Within PBE, MgCd<sub>2</sub>Te<sub>3</sub> (#156) is found to have a unit cell dimension a of 4.646 Å, a c lattice constant of 11.35 Å, a calculated density of 4.947 g/cm^3, a mean NN distance of 2.836 Å and a minimum distance between any two atoms of 2.818 Å.
Within PBEsol, Ge substituting for B (site 1 of 2) in β-LaSc3B4O12 (R32) (25% Ge) is found to have a unit cell dimension a of 10.03 Å, a c lattice constant of 7.934 Å, a mean distance between the dopant and its 3 nearest neighbours of 1.765 Å and a relative change in mean atomic volume of 4.395 %.
NbMoSe4 (Pmma) was studied in r2SCAN+D3(BJ), where its unit cell dimension a equals 12.84 Å, its unit cell dimension b equals 3.385 Å and its c lattice constant equals 5.866 Å.
Within PBEsol, TaNbP2 (Imm2) is found to have a unit cell dimension a of 3.311 Å, a unit cell dimension b of 3.321 Å and a c lattice constant of 11.28 Å.
Within PBE+D3(BJ), I replacing Se (I<sub>Se</sub>) in ordered HfS<sub>1.6</sub>Se<sub>0.4</sub> (#164) (site fraction 1/6) is found to have a unit cell dimension a of 3.627 Å, a c lattice constant of 29.30 Å, a mean distance between the dopant and its 3 nearest neighbours of 2.948 Å and a relative change in mean atomic volume of 0.891 %.
Sn replacing In (Sn<sub>In</sub>) in CuInSSe (#160) (site fraction 1/7) was studied in PBE, where its unit cell dimension a equals 4.018 Å, its c lattice constant equals 20.37 Å, its mean distance between the dopant and its 4 nearest neighbours equals 2.824 Å and its relative change in mean atomic volume equals 1.008 %.
Sc<sub>2</sub>AlN<sub>3</sub> (#71) was studied in PBE, where its unit cell dimension a equals 3.082 Å, its unit cell dimension b equals 4.459 Å, its c lattice constant equals 9.227 Å, its calculated density equals 4.162 g/cm^3, its mean NN distance equals 2.140 Å and its average distance between Sc and its 6 nearest neighbours equals 2.220 Å.
CdZnS2 (P3m1) was studied in PBEsol, where its unit cell dimension a equals 3.932 Å, its c lattice constant equals 6.518 Å, its calculated density equals 4.602 g/cm^3, its mean NN distance equals 2.371 Å and its minimum distance between any two atoms equals 2.315 Å.
Fe replacing Co (Fe<sub>Co</sub>) in Co<sub>2</sub>Al<sub>3</sub> (#12) (doped with 16.7% iron) was studied in PBEsol, where its unit cell dimension a equals 8.585 Å, its unit cell dimension b equals 2.738 Å, its c lattice constant equals 6.466 Å, its mean distance between the dopant and its 12 nearest neighbours equals 2.583 Å and its relative change in mean atomic volume equals 0.014 %.
VTaO<sub>4</sub> (#22) was studied in r²SCAN, where its unit cell dimension a equals 5.506 Å, its unit cell dimension b equals 5.507 Å, its c lattice constant equals 9.655 Å, its calculated density equals 6.714 g/cm^3, its mean NN distance equals 1.982 Å and its average distance between Ta and its 6 nearest neighbours equals 1.982 Å.
P replacing O (P<sub>O</sub>) (site 2 of 2) in SnO<sub>2</sub> (stannic oxide) (#65) (biaxial ε<sub>∥</sub> = -2.4% on (110), 6.25% P) was studied in PBE, where its unit cell dimension a equals 6.669 Å, its unit cell dimension b equals 7.238 Å, its c lattice constant equals 3.165 Å, its mean distance between the dopant and its 3 nearest neighbours equals 2.404 Å and its relative change in mean atomic volume equals 4.987 %.
Br replacing S (Br<sub>S</sub>) in a sheet of WSSe (site fraction 1/12) was studied in PBEsol, where its unit cell dimension a equals 3.209 Å, its thickness between the outermost atoms equals 3.530 Å, its mean distance between the dopant and its 3 nearest neighbours equals 2.626 Å and its relative variation of the area per atom equals 0.042 %.
Within PBE, Ge replacing Ga (Ge<sub>Ga</sub>) in ordered Sc<sub>0.75</sub>Ga<sub>0.25</sub>N (#166) (site fraction 1/4) is found to have a unit cell dimension a of 3.156 Å, a c lattice constant of 30.70 Å, a mean distance between the dopant and its 6 nearest neighbours of 2.124 Å and a relative change in mean atomic volume of -0.471 %.
Within PBEsol, IrGa<sub>3</sub> (#136) is found to have a unit cell dimension a of 6.497 Å, a c lattice constant of 6.592 Å, a calculated density of 9.582 g/cm^3, a mean NN distance of 2.446 Å and a minimum distance between any two atoms of 2.445 Å. In experiments on it, a = 6.462, c = 6.569 Å (powder XRD).
Within PBE+D3(BJ), Te replacing S (Te<sub>S</sub>) (site 1 of 5) in Sn<sub>3</sub>S<sub>5</sub>Se (#156) (site fraction 1/20) is found to have a unit cell dimension a of 3.715 Å, a c lattice constant of 17.77 Å, a mean distance between the dopant and its 3 nearest neighbours of 2.865 Å and a relative change in mean atomic volume of 1.906 %.
Within PBEsol, Mn replacing Cu (Mn<sub>Cu</sub>) (site 2 of 2) in Cu<sub>2</sub>CdSiSe<sub>4</sub> (#82) (doped with 25% manganese) is found to have a unit cell dimension a of 5.640 Å, a c lattice constant of 11.38 Å, a mean distance between the dopant and its 4 nearest neighbours of 2.445 Å and a relative change in mean atomic volume of 2.420 %.
wolframite-type scandium tantalate was studied in PBE, where its unit cell dimension a equals 4.840 Å, its unit cell dimension b equals 5.757 Å, its c lattice constant equals 5.156 Å, its calculated density equals 6.704 g/cm^3, its mean NN distance equals 1.969 Å and its conventional unit cell angle β equals 91.38 degrees.
Rb substituting for Ba in Ba2CaOsO6 (Fm-3m) (1 in 8) was studied in PBEsol (remark: not the ground state), where its unit cell dimension a equals 8.322 Å, its mean distance between the dopant and its 12 nearest neighbours equals 3.019 Å and its relative change in mean atomic volume equals 0.006 %.
Within PBE, Al2PAs (P-3m1) is found to have a unit cell dimension a of 3.692 Å and a c lattice constant of 23.56 Å.
Si<sub>4</sub>C<sub>3</sub>Ge (#8) was studied in PBE, where its unit cell dimension a equals 12.38 Å, its unit cell dimension b equals 3.222 Å, its c lattice constant equals 5.800 Å, its calculated density equals 3.575 g/cm^3, its mean NN distance equals 1.969 Å and its conventional unit cell angle β equals 117.5 degrees.
Within PBE, rutile (titania) is found to have a unit cell dimension a of 4.643 Å and a c lattice constant of 2.964 Å. Measurements on it find a = 4.59 Å (tP6).
C replacing N (C<sub>N</sub>) (site 3 of 4) in ScIn<sub>5</sub>N<sub>6</sub> (#146) (site fraction 1/12) was studied in r²SCAN, where its unit cell dimension a equals 6.184 Å, its c lattice constant equals 16.93 Å, its mean distance between the dopant and its 4 nearest neighbours equals 2.200 Å and its relative change in mean atomic volume equals 0.876 %.
Within PBE, a (010) film of Ca2PdCd (about 8 Å thick (on the ordered crystal's own axes)) is found to have a unit cell dimension a of 4.585 Å, a unit cell dimension b of 11.36 Å, a mean NN distance of 2.873 Å and a thickness between the outermost atoms of 6.566 Å.
Zn replacing Sb (Zn<sub>Sb</sub>) in Ag<sub>3</sub>Pb<sub>3</sub>AuSb (#25) (site fraction 1/4) was studied in PBEsol, where its unit cell dimension a equals 4.376 Å, its unit cell dimension b equals 9.284 Å, its c lattice constant equals 4.469 Å, its mean distance between the dopant and its 12 nearest neighbours equals 3.312 Å and its relative change in mean atomic volume equals -3.873 %.